First-principles data

vdW-DF3-opt2 predicts that cubic AlN (F-43m) has an atomic volume of 11 A^3/atom. In experiments on AlN (P63mc), the volume is 10.43 Å³/atom (diffraction).

r²SCAN+D3 gives orthorhombic ZnSb (Pbca) an atomic volume of 24 A^3/atom. In experiments on it, the volume is 24.41 Å³/atom (diffraction).

PBE0 predicts that half-Heusler HfCoSb (F-43m) has an atomic volume of 18 A^3/atom.

MACE-MPA-0 (a learned potential that was trained on PBE), at its own relaxed structure and not DFT's predicts that D03 Mn3Si has an atomic volume of 11 A^3/atom. In experiments on it, the volume is 11.67 Å³/atom (diffraction).

revPBE predicts that beryllonite (NaBePO4) has an atomic volume of 12 A^3/atom. As measured, NaBePO4 (P21/c) has a volume of 10.65 Å³/atom (diffraction).

LDA gives tetragonal ADA (NH6AsO4) an atomic volume of 9 A^3/atom. Measurements on NH6AsO4 (I-42d) find a volume of 9.53 Å³/atom (diffraction).

r²SCAN+D3 gives orthorhombic CaBi2 (Cmcm) an atomic volume of 30 A^3/atom. Experiment gives it a volume of 30.82 Å³/atom (diffraction).

LDA predicts that orthorhombic Ta2NiS5 (Cmcm) has an atomic volume of 18 A^3/atom.

optB88-vdW predicts that α-ThSi2-type LaSi2 (I41/amd) has an atomic volume of 22 A^3/atom.

LAK predicts that rock-salt LiI has an atomic volume of 28 A^3/atom. When it is measured, the volume is 27.00 Å³/atom (diffraction).

PBE+D3 predicts that Dy-211 (BaDy2CuO5) has an atomic volume of 14 A^3/atom. Measurements on BaDy2CuO5 (Pnma) find a volume of 13.81 Å³/atom (diffraction).

r²SCAN+D3 gives γ-Ni2SiO4 an atomic volume of 9 A^3/atom. In the lab, Ni2SiO4 (Fd-3m) shows a volume of 9.30 Å³/atom (293 K, diffraction).

revPBE gives zinc-blende HgSe (F-43m) an atomic volume of 32 A^3/atom. In the lab, it shows a volume of 28.15 Å³/atom (diffraction).

r²SCAN+rVV10 gives monoclinic K4Ge(P2S6)2 (C2/c) an atomic volume of 25 A^3/atom. Experimentally, it has a volume of 25.91 Å³/atom (293 K, diffraction).

BLYP predicts that C15 HfCo2 (Fd-3m) has an atomic volume of 14 A^3/atom. Measurements on it find a volume of 13.68 Å³/atom (diffraction).

r²SCAN+rVV10 gives cubic ZrB12 (Fm-3m) an atomic volume of 8 A^3/atom. Measurements on it find a volume of 7.81 Å³/atom (140 K, diffraction).

r²SCAN+rVV10 predicts that tetragonal Cs2PdSe8 (I4_1/acd) has an atomic volume of 33 A^3/atom.

optB86b-vdW gives InPS4 (I-4) an atomic volume of 24 A^3/atom. As measured, it has a volume of 23.87 Å³/atom (diffraction).

revPBE+D3 predicts that Cs2ZnSn3Se8 (P212121) has an atomic volume of 32 A^3/atom. Measurements on it find a volume of 32.44 Å³/atom (293 K, diffraction).

OFR2 gives tetragonal Na3PS4 an atomic volume of 21 A^3/atom. Measurements on it find a volume of 21.44 Å³/atom (300 K, diffraction).

MS2 gives tetragonal Ni3P (I-4) an atomic volume of 11 A^3/atom. In experiments on Ni3P (I-4), the volume is 10.98 Å³/atom (diffraction).

revPBE+D3 gives tetragonal EuIr2Si2 (I4/mmm) an atomic volume of 16 A^3/atom. Experimentally, it has a volume of 16.78 Å³/atom (diffraction).

rVV10 gives orthorhombic Co2SiO4 (Pnma) an atomic volume of 11 A^3/atom. In the lab, it shows a volume of 10.57 Å³/atom (diffraction).

HSE06+D3 gives C49 ZrSi2 an atomic volume of 16 A^3/atom. In experiments on it, the volume is 16.79 Å³/atom (diffraction).